Computed values

1. In3MnF6 in P4/mnc: PBE+U largest spin moment on one atom 4.600 μB
2. stannous sulfide (SnS) in P6₃/mmc, no. 194: rev-vdW-DF2 longitudinal speed of sound in a polycrystal 3.929 km/s, transverse speed of sound in a polycrystal 2.045 km/s, elastic Debye temperature 233.4 K; vs experiment: SnS (Pnma): longitudinal speed of sound = 3715 m/s (ultrasonic pulse echo), transverse speed of sound = 1701 m/s (ultrasonic pulse echo); SnS (phase not stated): Debye temperature = 270 K (80 K)
3. CuMnRh2F12 in P-1: PET-OMat-S (machine-learned potential) (remark: not the ground state; without LO-TO splitting) top optical phonon 534 cm-1
4. Ga2 La1 Lu1 O6 in I4̄2m, no. 121: HSE03 calculated band gap 5.11 eV
5. BiTaO4 in Cmmm: PBE volume 14.5 Å³/atom; vs experiment: BiTaO4 (Pnna): volume = 13.72 Å³/atom (diffraction)
6. cubic perovskite cesium calcium tribromide: PBEsol bulk modulus 22 GPa
7. Ag1 Cd1 Zn2 in Fm3̄m, no. 225, in the unit cell of MgAgZn₂: PBEsol density of states within about 0.2 eV of the Fermi level 0.172 states/eV per atom, mean Fermi velocity 16.11 10⁵ m/s
8. Ge1 Ir2 Ni6 Si7 in Pm, no. 6: LDA calculated band gap 0.00 eV
9. O6 Se1 Sn3 in P1̄, no. 2, (001) plane strained biaxially by -0.8%: LDA (remark: doubtful) hole mass (harmonic mean over directions) 2.206 m_e
10. I1 Sb1 Sn2 in P6̄m2, no. 187: r²SCAN (remark: doubtful: differences from other cells or methods may come from unequal k-meshes, smearings or other settings) bulk modulus 33 GPa
11. 2H-gallium monoarsenide, (0001) plane strained biaxially by +3%: LDA calculated band gap 0.00 eV; vs experiment: unstrained GaAs (sphalerite, F-43m): band gap = 1.43 eV (at Γ)
12. CdSe in Fm-3m: PET-OMat-S (machine-learned potential) volume 23.7 Å³/atom; vs experiment: CdSe (P63mc): volume = 28.05 Å³/atom (diffraction)
13. Ga2 In3 N6 Sc1 in C2/m, no. 12: PBEsol mean electron mass 0.14 m_e
14. Se1 Te1 W1 in P6̄m2, no. 187, (0001) plane strained biaxially by +0.75%: r²SCAN+D3(BJ) volume 23.1 Å³/atom
15. Sr2TiNbO6 in P4/mmm: r²SCAN (remark: doubtful: it includes the strain energy of another functional's geometry) energy of formation -3.27 eV/atom
16. cadmium difluoride (CdF₂), ultrathin sheet, +3.2% uniaxial strain along the shortest lattice vector: RPBE (remark: doubtful) hole mass (harmonic mean over directions) 3.889 m_e
17. InSc2BN4 in I-4m2: rSCAN volume 11.0 Å³/atom
18. Nb1 O5 Ta1 in Pmc2₁, no. 26: r²SCAN energy of formation -2.93 eV/atom
19. I4 Pb1 Zn1 in P3m1, no. 156, (0001) plane strained biaxially by +1.2%: PBE+D3(BJ) strain normal to the (0001) plane -0.849 %
20. La4 Ni1 O8 Pd1 in C2/m, no. 12, 4.5 GPa: PBEsol (remark: not the ground state) net moment 0.08 μB/atom
21. Pb1 Sb2 Te4 in I4̄m2, no. 119: PET-OMat-S (machine-learned potential) energy of formation -0.10 eV/atom
22. cadmium dichloride (CdCl₂), ultrathin sheet: PBEsol energy of formation -1.12 eV/atom
23. wurtzite zinc monosulfide, input structure: wurtzite (B4): PBE (remark: without LO-TO splitting) top optical phonon 321 cm-1; vs experiment: ZnS (F-43m): highest zone-centre phonon = 276.9 cm⁻¹ (inelastic neutron scattering at room temperature)
24. Ge8 S3 Se2 Te3 in C2/m, no. 12: SevenNet-l3i5 (machine-learned potential) shear modulus (Hill average) 25.22 GPa, Young's modulus (Hill average) 61.40 GPa, Poisson's ratio (Hill average) 0.217, longitudinal speed of sound in a polycrystal 3.607 km/s, transverse speed of sound in a polycrystal 2.168 km/s, elastic Debye temperature 249.1 K
25. Co2 Fe1 Ni4 Pt1 in P4mm, no. 99: r²SCAN net moment 1.23 μB/atom
26. Ba2 Cs1 I2 P1 in P6̄m2, no. 187: r²SCAN calculated smallest direct gap 1.525 eV
27. Cu2CdHfO4 in I4mm: SevenNet-0 (machine-learned potential) lowest optical phonon at the zone centre (negative if imaginary) -132.2 cm⁻¹
28. B4 La2 Pt3 Ru3 in P6/mmm, no. 191: PET-OMat-S (machine-learned potential) (remark: without LO-TO splitting) top optical phonon 618 cm-1
29. S1 Se1 W1 in P3̄m1, no. 164: optB88-vdW volume 19.9 Å³/atom
30. Ag2Ni3Sn2 in C2/m, +1.5% uniaxial strain along [010]: PBE density of states within about 0.2 eV of the Fermi level 0.646 states/eV per atom, energy relative to the unstrained cell 0.891 meV/atom, uniaxial stress, positive in tension 1.046 GPa
31. hafnium germanate (HfGeO₄) in Cmmm, no. 65: GW (G₀W₀@LDA) calculated band gap 3.33 eV
32. ordered In₀.₅Ga₀.₅P in Pmn2₁, no. 31: PBEsol lattice constant a 3.982 Å, lattice constant b 6.941 Å, lattice constant c 6.540 Å, density 4.528 g/cm³, mean distance to the nearest neighbour 2.397 Å, shortest distance from Ga to its first shell of neighbours 2.345 Å